Simulation summary

LaLuO3 (space group Pnma) (+1% biaxial strain in the (001) plane) was studied in r2SCAN, where its volume equals 14.8 Å³ per atom. Within PET-OMAD-S (machine-learned potential), ZrNbSe4 (space group I-4m2) (-1.5% uniaxial strain along [001]) is found to have a volume of 22.5 Å³ per atom. Within PET-MAD-S 1.6+D3(BJ) (machine-learned potential), YHTeSe (space group Pm, no. 6) is found to have a volume of 26.9 Å³ per atom. VMo2 (space group I4/mmm, no. 139) was studied in PBEsol, where its volume equals 14.5 Å³ per atom. Within MACE-MPA-0 (machine-learned potential), BAl4As5 (space group I-4, no. 82) is found to have a volume of 21.3 Å³ per atom. Ba3V2O8 (space group R-3m) was studied in r2SCAN+SOC, where its volume equals 15.9 Å³ per atom. As measured, it has a volume of 15.79 Å³/atom (diffraction). ZnSc2In (space group Pmmm, no. 47) was studied in MS2, where its volume equals 20.1 Å³ per atom. AgCuHgGeSe4 (space group I-4, no. 82) ((100) biaxial strain, ε = +1%) was studied in LDA, where its volume equals 24.3 Å³ per atom. Within r2SCAN+SOC, Li2AlIrO4 (space group P2/m) (-2% biaxial strain in the (100) plane) is found to have a volume of 8.7 Å³ per atom. Mg2La3Ag (space group P4/mmm) was studied in PBEsol, where its volume equals 28.6 Å³ per atom. Zn3PCl3 (space group Pm, no. 6) was studied in PBEsol, where its volume equals 23.7 Å³ per atom. Within PBEsol, Si (space group P21/m, no. 11) is found to have a volume of 20.6 Å³ per atom. In experiments on Si (Fd-3m), the volume is 20.02 Å³/atom (diffraction).